Simulation summary

[r²SCAN] Zn6S5Te (space group R3): volume per atom = 20.9 Å³/atom
[MACE-MPA-0 (machine-learned potential)] MgYAg2 (space group P63/mmc): volume per atom = 22.4 Å³/atom
[r²SCAN+D3(BJ)-ATM] C9H9ClN2O2 (space group P-1), (001)-plane biaxial strain: +0.8%: volume per atom = 9.8 Å³/atom; vs observed: unstrained C9H9ClN2O2 (P-1): volume 10.20 Å³/atom (298 K, diffraction)
[r²SCAN+D3(BJ)] C3H9ClSn (space group P21/m), at 2 GPa: volume per atom = 10.0 Å³/atom
[r²SCAN+rVV10] TiCoPtAl (space group F-43m), uniaxial strain ε = +1.2% along [001]: volume per atom = 13.9 Å³/atom
[LDA] TlCuSe (space group P63/mmc): volume per atom = 21.7 Å³/atom
[mBEEF] pyrite-type PtO2, (111)-plane biaxial strain: -1.2%: volume per atom = 9.7 Å³/atom
[GGA-PBEsol] Ni3Al (space group I4/mmm): volume per atom = 10.9 Å³/atom
[MS-PBEl] MoZrN2 (space group P-6m2): volume per atom = 11.0 Å³/atom
[GGA-PBEsol] YScGa2O6 (space group P-3): volume per atom = 11.5 Å³/atom
[r²SCAN] Zr5TeS3 (space group Cm): volume per atom = 21.6 Å³/atom
[GGA-PBEsol] BaHfSb2O8 (space group C2/m): volume per atom = 16.8 Å³/atom